Calculated properties

V2OCl4 in P-1 was studied in r²SCAN+U+rVV10, where its magnetic moment equals 0.57 μB/atom.

Within DFT-r2SCAN, NiB₃ in C2/m is found to have a magnetic moment of 0.00 μB/atom.

Within PBE0, La2NiMnO6 in P-1 is found to have a magnetic moment of 0.17 μB/atom. In experiments on La2NiMnO6 (P21/c), the saturation moment per atom is 0.439 μB (polycrystal, 5 K, magnetization up to 5 T).

Hf₅BAs₃ in P6₃/mcm was studied in DFT-r2SCAN, where its magnetic moment equals 0.00 μB/atom.

Ca2GaSnN3 in Pnma was studied in DFT-HSE06, where its magnetic moment equals 0.00 μB/atom.

LiCuPO₃F in Pnma was studied in DFT-HSE06, where its magnetic moment equals 0.00 μB/atom.

Within DFT-r2SCAN, SrLaCrRuO₆ in P2₁ is found to have a magnetic moment of 0.00 μB/atom.

GeV₂O₆ in P4₂/mnm was studied in r²SCAN+U, where its magnetic moment equals 0.00 μB/atom.

Within DFT-r2SCAN, Mn₂GeAs in P6̄m2 is found to have a magnetic moment of 1.66 μB/atom.

Within DFT-r2SCAN, Ba₂AgC in C2 is found to have a magnetic moment of 0.00 μB/atom.

Within r²SCAN+rVV10, VAg₂As₂ in C2/m (remark: the magnetic order is undecided) is found to have a magnetic moment of 0.01 μB/atom.

BaCr₂RuO₆ in Ama2 was studied in r²SCAN+U, where its magnetic moment equals 0.40 μB/atom.

Within DFT-r2SCAN, ZrMnSi in P6̄2m is found to have a magnetic moment of 0.89 μB/atom.

Within DFT-r2SCAN, Fe₂CuGe in P4/mmm (remark: the magnetic order is undecided) is found to have a magnetic moment of 0.00 μB/atom.

Bi₂VO₄ in P2₁/c was studied in r²SCAN+U+rVV10 (remark: the magnetic order is undecided), where its magnetic moment equals 0.21 μB/atom.

FeSc₂RuTe₆ in Pm was studied in r²SCAN+rVV10, where its magnetic moment equals 0.01 μB/atom.

Cu2SnTaTe5 in C2/c was studied in r²SCAN+rVV10, where its magnetic moment equals 0.00 μB/atom.

BaSrYCu₄O₈ in Amm2 was studied in DFT-r2SCAN, where its magnetic moment equals 0.00 μB/atom.

HfO₂ in P2₁/m was studied in r²SCAN+U, where its magnetic moment equals 0.00 μB/atom.

InMo₃F₁₂ in R3̄ was studied in DFT-r2SCAN (remark: the magnetic order is undecided), where its magnetic moment equals 0.19 μB/atom.

CaB2O4 in P21/c was studied in DFT-r2SCAN, where its magnetic moment equals 0.00 μB/atom.

Within DFT-r2SCAN, Sc₄Si₃ in I4̄3d is found to have a magnetic moment of 0.00 μB/atom.

Within r²SCAN+rVV10, HoMnPS in P-3m1 (remark: 4f moments left out) is found to have a magnetic moment of 0.00 μB/atom.

Within r²SCAN+rVV10, Sc4As3 in I4/mmm (remark: the magnetic order is undecided) is found to have a magnetic moment of 0.11 μB/atom.